Calculated properties

Compound & Symmetry & Case & Functional & Remark & Result & experiment \\
\hline
MgZnHf2O6 & Pmc21, #26 & - & DFT-LDA & - & electron effective mass 0.42 m_e & - \\
InGa2Bi3 & P3m1 & -1.6% biaxial strain in the (0001) plane & r2SCAN meta-GGA & - & electronic density of states near the Fermi level (within about 0.2 eV) 0.093 states/eV per atom & - \\
LiBiO3 & R-3c & - & MACE-MPA-0 (machine-learned potential) & - & compression modulus 105 GPa & - \\
Ba2AuGaO4 & P4/mmm, #123 & - & SevenNet-0 (machine-learned potential) & - & formation energy from the elements -1.69 eV/atom & - \\
LaPtSb & F-43m, #216 & at the lattice parameters of HoPtSb & PET-OMat-S (machine-learned potential) & - & lowest optical-branch frequency at the BZ center (negative for an imaginary mode) 122.7 1/cm & - \\
WMoS4 & P-6m2 & +2% uniaxial strain along [1-100] & PET-MAD-S 1.6+D3(BJ) (machine-learned potential) & - & cell volume per atom 18.1 Å^3/atom & - \\
CuWO3 & Pm-3m & - & MACE-MPA-0 (machine-learned potential) & - & arithmetic mean of the Voigt and Reuss shear moduli 74.62 GPa; E_Hill 199.1 GPa; stiffness matrix element C11 362.8 GPa; stiffness matrix element C12 118.7 GPa; stiffness matrix element C44 53.07 GPa; Voigt-Reuss-Hill Poisson ratio ν_VRH 0.334 & - \\
Li2ScInO4 & I-4m2 & - & HSEsol & - & calculated band-gap energy 4.44 eV & - \\
Ag5Cl3I2 & Immm & - & DFT (PBE) & - & calculated band-gap energy 1.05 eV & - \\
Na3VAs2Cl2 & Fmm2, #42 & P = 1 GPa & AM05 & doubtful & electron effective mass 2.44 m_e & - \\
GaAl2B3N6 & P3m1, #156 & P = 2 GPa & r2SCAN+rVV10 & - & electronic density of states near the Fermi level (within about 0.4 eV) 0.035 states/eV per atom & - \\
Ca2SeSO2 & R3m, #160 & - & r2SCAN meta-GGA & - & calculated band-gap energy 0.33 eV & - \\
scheelite LaNbO4 & - & (001) plane strained biaxially by +1% & HSE06 hybrid DFT & - & calculated band-gap energy 5.72 eV & unstrained LaNbO4 (monoclinic fergusonite, C2/c): band gap = 4.35 eV (powder, UV-vis diffuse reflectance) \\
W4SSe7 & Pm, #6 & - & PBE+D3(BJ) & - & shortest W–X distance (X in the first shell) 2.410 Å; distance from W to its farthest first-shell neighbor 2.543 Å & - \\
NaLiCu2O4 & P-1, #2 & - & MACE-MPA-0 (machine-learned potential) & without LO-TO splitting & highest-frequency Γ mode without LO–TO splitting 625 1/cm & - \\
InGaO3 & I4/mcm, #140 & - & DFT (PBEsol) & - & unit-cell parameter a 5.440 Å; c-axis length 7.315 Å; theoretical density 7.136 g/cc; average nearest-neighbor distance 1.989 Å; shortest In–X distance (X in the first shell) 2.231 Å; distance from In to its farthest first-shell neighbor 2.231 Å & - \\
ScCu2InO4 & P-3m1, #164 & - & PW91 & - & calculated band-gap energy 0.64 eV & - \\
HfVO4 & P21/c, #14 & - & DFT (PBEsol) & - & electron spin polarization in an energy window around EF 95.67 %; highest spin moment of any atom 0.987 Bohr magnetons & - \\
Zn2SeTe & P3m1 & - & PBEsol+U & without LO-TO splitting & highest-frequency Γ mode without LO–TO splitting 213 1/cm & - \\
CaTiGa4 & P6/mmm & - & PET-OMat-S (machine-learned potential) & - & cell volume per atom 18.9 Å^3/atom & - \\
NiGe & F-43m, #216 & - & PET-OMat-S (machine-learned potential) & - & cell volume per atom 18.8 Å^3/atom & NiGe (Pnma): volume = 13.40 Å³/atom (diffraction) \\
VGeSi & F222, #22 & - & PET-OMat-S (machine-learned potential) & without LO-TO splitting & highest-frequency Γ mode without LO–TO splitting 396 1/cm & - \\
PdAu7 & Fm-3m, #225 & - & DFT-LDA & doubtful: it includes the strain energy of another functional's geometry & formation energy from the elements 0.02 eV/atom & - \\
Mg2Ge2N3Cl3 & R3, #146 & (10-10) plane strained biaxially by +1.2% & DFT (PBEsol) & - & cell volume per atom 15.4 Å^3/atom & - \\
Hf4AlGa & P4/mcc, #124 & - & DFT (PBEsol) & - & cell volume per atom 19.4 Å^3/atom & - \\
ZnCdSeTe & Pmm2, #25 & -2% uniaxial deformation along [010] & PBE+D3(BJ) & - & electron effective mass 0.07 m_e & - \\
Sr2MgGe2O7 melilite & - & - & HSE03 & - & calculated band-gap energy 5.20 eV & - \\
HfZr3O8 & P-4m2, #115 & -1.6% uniaxial deformation along [001] & DFT (PBE) & - & unit-cell parameter a 3.615 Å; c-axis length 10.34 Å; theoretical density 7.125 g/cc; average nearest-neighbor distance 2.080 Å; shortest Hf–X distance (X in the first shell) 2.081 Å; distance from Hf to its farthest first-shell neighbor 2.081 Å & - \\
Co5Ni & P2/m, #10 & - & DFT (PBEsol) & - & cell volume per atom 10.4 Å^3/atom & - \\
Al4P3As & Amm2, #38 & (001) plane strained biaxially by +2% & DFT (PBE) & without LO-TO splitting & highest-frequency Γ mode without LO–TO splitting 407 1/cm & - \\
Hf3ZrO8 & I-42m & -2% uniaxial strain along [001] & DFT (PBEsol) & - & cell volume per atom 10.7 Å^3/atom & - \\
rock-salt InN & - & - & WC & without LO-TO splitting & highest-frequency Γ mode without LO–TO splitting 273 1/cm & InN (F-43m): highest zone-centre phonon = 457 cm⁻¹ (film, Raman scattering) \\